Formula, Space group, Functional, Remark, Highest phonon wavenumber at q = 0 (without LO–TO splitting) [cm⁻¹], observed
Li4NH, I41/a, r2SCAN, without LO-TO splitting, 904, "highest zone-centre phonon 775 cm⁻¹ (powder, Raman spectroscopy)"
KCl (potassium chloride), -, r2SCAN+rVV10, without LO-TO splitting, 155, highest zone-centre phonon 145.4 cm⁻¹